C3H2F3N (P212121): theory against experiment

Volume. In the lab it is 12.58 Å³/atom (163 K, diffraction). Calculations give 11.45 Å³/atom with r2SCAN+rVV10.